Computed values

| Crystal | Method | Calculated band-gap energy [eV] | expt. |
|---|---|---|---|
| Cs2AgBiCl6 double perovskite | HSEsol | 2.67 | band gap = 2.77 eV (cubic double perovskite, powder, optical absorption) |